Computed values

At the LDA level, Hf-doped SrTiO3 perovskite (7 Hf replacing Ti per 8 f.u.) (one quasi-random cell, stress-free, space group P-1, pseudocubic axes a ≤ b ≤ c) (remark: not checked against measurements) shows an a of 4.010 Å, a b-axis length of 4.016 Å, a lattice constant c of 4.020 Å, a volume per formula unit of 64.73 Å³, a mean octahedron–anion–octahedron bond angle of 157.0 deg and a largest absolute difference between a cell angle and 90° of 0.3 deg.

At the r2SCAN level, Pt3Si (Pnma) (axes c < a < b) shows an a of 5.658 Å, a cell length b of 7.571 Å and a lattice constant c of 5.543 Å.

According to RPBE, B19 WIr (Pmma) has an a of 4.5005 Å, a cell length b of 2.7947 Å and a lattice constant c of 4.8754 Å. In the lab, it shows a = 4.452, b = 2.76, c = 4.811 Å (diffraction, on the paper's own axes).

According to HSE06, orthorhombic Pca2₁ Hf0.75Zr0.25O2 (stress-free, one quasi-random Hf24Zr8O64 cell) has a lattice constant a of 5.250 Å, a b-axis lattice constant of 5.040 Å and a c of 5.067 Å.